DFT results

PSe2F [Amm2]
functional: DFT-PBEsol
energy of formation: -0.4 eV per atom

Co6Pd [C2/m], -2% biaxial strain in the (100) plane
functional: DFT-PBEsol
net moment: 1.4 μB per atom

cubic perovskite strontium stannate, -1% axial strain in the [001] direction
functional: HSE06@PBE
calculated band gap: 2.8 eV
measured: unstrained SrSnO3 (Pnma): band gap = 3.93 eV

IrPt [P-3m1]
functional: vdW-DF-cx
density of states within about 0.2 eV of the Fermi level: 1.475 states/eV per atom

NaBaIn3P4 [P-43m]
functional: MACE-MPA-0+D3(BJ) (machine-learned potential)
volume: 29 Å³ per atom

NaAg2SbS4 [I-42m], at 2 GPa
functional: DFT-PBE
change in volume: -4.778 %

Pb3ZrSn2O9 [Pmm2], (001)-plane biaxial strain: +0.5%
functional: DFT-r2SCAN
volume: 14 Å³ per atom

TiZrNTe2, freestanding sheet
functional: DFT-PBEsol
density of states within about 0.2 eV of the Fermi level: 0.374 states/eV per atom

SnCdSe2 [P4/mmm]
functional: DFT-PBEsol
density: 6.673 g/cm³
mean distance to the nearest neighbour: 2.893 Å
lattice constant a: 4.091 Å
lattice constant c: 5.786 Å
mean distance from the Se site to its 6 nearest neighbours: 2.893 Å

PbBiFeTiO6 [Imm2]
functional: DFT-r2SCAN
mean electron mass: 1.53 electron masses

Sb2RuFeO6 [C2/m], 10 GPa
functional: DFT-PBEsol
density of states within about 0.2 eV of the Fermi level: 0.762 states/eV per atom
spin polarisation near the Fermi level: -39.17 %

TaGeSi [Fdd2], +1% uniaxial strain along [100]
functional: PET-OMat-S (machine-learned potential)
energy relative to the unstrained cell: 1.074 meV/atom
uniaxial stress, positive in tension: 2.202 GPa

HfTaNb2N4 [P3m1], P3m1 configuration, 20% heteroatomic pairs
functional: PET-OMat-S (machine-learned potential)
volume: 11 Å³ per atom

YSc2InN4 [R3m]
functional: DFT-PBE
remark: without LO-TO splitting
top optical phonon: 592 cm⁻¹

Sr2F3Cl [R3m]
functional: SevenNet-0 (machine-learned potential)
remark: without LO-TO splitting
top optical phonon: 315 cm⁻¹

Ca2Hg3Si [R-3m]
functional: SevenNet-0 (machine-learned potential)
energy of formation: -0.3 eV per atom

FeB-type TiSi [Pnma]
functional: DFT-PBEsol
density of states within about 0.4 eV of the Fermi level: 0.421 states/eV per atom

La2YAl3O9 [Cmmm], +3% biaxial strain in the (001) plane
functional: HSE06@PBE
calculated band gap: 4.4 eV

SrO [Fm-3m], on the lattice of BaO
functional: rigid-ion Morse (force field)
shear modulus (Hill average): 23.54 GPa
Young's modulus (Hill average): 52.19 GPa
elastic constant C11: 45.24 GPa
elastic constant C12: 10.72 GPa
elastic constant C44: 28.98 GPa
measured: unstrained SrO (cubic, Fm-3m): Young's modulus = 143 GPa (polycrystal, 293 K, isotropic average from single-crystal data); unstrained SrO (rock salt, Fm-3m): shear modulus = 58.69 GPa (single crystal, 298 K, Hill average from single-crystal constants, ultrasonic pulse)

RhCo4 [I4/mmm]
functional: DFT-PBEsol
lattice constant a: 2.541 Å
lattice constant c: 17.25 Å
density: 10.10 g/cm³
mean distance to the nearest neighbour: 2.450 Å

SnSiSb2 [P4/mmm]
functional: DFT-PBEsol
density: 6.956 g/cm³
mean distance to the nearest neighbour: 3.041 Å
lattice constant a: 3.467 Å
lattice constant c: 7.750 Å
mean distance from the Sn site to its 8 nearest neighbours: 3.319 Å

calcite calcium carbonate, 4 GPa
functional: DFT-PBEsol
volume: 12 Å³ per atom
measured: CaCO3 (R-3c) at ambient pressure: volume = 12.22 Å³/atom (diffraction)

Y2Sc3InN6 [Cm], -2.4% biaxial strain in the (001) plane
functional: SevenNet-0 (machine-learned potential)
volume: 12 Å³ per atom

NbN [Fm-3m]
functional: MS2
energy of formation: -1.1 eV per atom
measured: NbN (hexagonal): formation enthalpy = -56.8 kcal/mol

ordered CdSe0.75S0.25 [P-43m]
functional: Stillinger-Weber (force field)
volume: 27 Å³ per atom

GeSi2O6 [C222], +0.5% axial strain in the [010] direction
functional: DFT-PBE
lattice constant a: 5.194 Å
lattice constant b: 9.187 Å
lattice constant c: 5.709 Å
density: 2.740 g/cm³
mean distance to the nearest neighbour: 1.648 Å
shortest distance from O to its first shell of neighbours: 1.630 Å

cubic zirconium nitride, +1% axial strain in the [111] direction
functional: WC
density of states within about 0.2 eV of the Fermi level: 0.326 states/eV per atom
mean Fermi velocity: 10.29 10⁵ m/s

K6HgTe4 [P63mc]
functional: PW91
mean electron mass: 0.29 electron masses

BaSrIrO4 [I4mm]
functional: DFT (LDA)
remark: doubtful
largest spin moment on one atom: 0.000 μB

NiSc [Pm-3m], +3% biaxial strain in the (001) plane
functional: DFT-PBEsol
remark: doubtful: the k-mesh, or the interpolation on it, may be too coarse
density of states within about 0.2 eV of the Fermi level: 0.686 states/eV per atom

In3Se2S [Cm], -1% biaxial strain in the (100) plane
functional: DFT (LDA)
calculated band gap: 0.4 eV

HfOTe [P3m1]
functional: LAK
calculated band gap: 0.0 eV